We ran RPBE on scheelite-type BaMoO4 in I41/a (remark: without LO-TO splitting) and found that its highest optical phonon frequency at Γ is 864 cm⁻¹. As measured, it has a highest zone-centre phonon of 892 cm⁻¹ (spontaneous Raman). We ran PBE on chalcopyrite CuFeS2 and found that its spin magnetic moment of Fe is 2.94 μB. Experiment gives it an ordered moment of 3.85 μB (for Fe).